DFT results

When B2 ScRu [Pm-3m] is calculated with r2SCAN, the elastic stiffness constant C44 is 45.08 GPa, the melting temperature is 1903 K, the Poisson's ratio from the Hill-averaged bulk and shear moduli is 0.334, the polycrystalline longitudinal sound velocity is 5.542 km/s, the polycrystalline shear wave velocity is 2.765 km/s and the Debye temperature Θ_D from the average sound velocity is 363.8 K. Experimentally, it has a melting point of 2033 K (thermal analysis and Pirani-Alterthum method). We ran PET-OMat-S (machine-learned potential) on V₂IrNiSi₂ [R3m] and found that its G_H is 78.26 GPa, its Hill Young's modulus E_H is 204.4 GPa, its elastic stiffness constant C11 is 287.4 GPa, its elastic stiffness constant C12 is 124.6 GPa, its elastic stiffness constant C13 is 112.1 GPa and its elastic stiffness constant C33 is 304.7 GPa. When SiGe3 [P3m1] (+3% biaxial strain in the (0001) plane) is calculated with PBE, the elastic strain energy is 19.79 meV per atom and the mean in-plane stress σ_∥ (positive = tensile) is 4.352 GPa. We ran LDA on MgZn₂O₃ [P3m1] (+1.5% biaxial strain in the (10-10) plane) and found that its elastic strain energy is 2.834 meV per atom and its mean in-plane stress σ_∥ (positive = tensile) is 2.649 GPa.